1. B2NP (P3m1): HSE06 hybrid DFT calculated minimum direct band gap 1.921 eV
2. t-ZrO<sub>2</sub>: GW (G₀W₀@LDA) calculated minimum direct band gap 5.865 eV [experiment: ZrO2 (tetragonal, P42/nmc): smallest direct gap 5.87 eV (film, nanostructure, 5 nm layers in Al2O3 nanolaminate, Al2O3 absorption subtracted, optical transmission and reflection)]
3. cubic BN: WC calculated minimum direct band gap 8.856 eV [experiment: BN (hexagonal (layered), P63/mmc): smallest direct gap 6.42 eV (film, 300 K, photocurrent excitation spectroscopy)]
4. GaBPSb (P3m1), +4.5% biaxial strain in the (0001) plane, other dimensions held: PBE0@PBE calculated minimum direct band gap 1.477 eV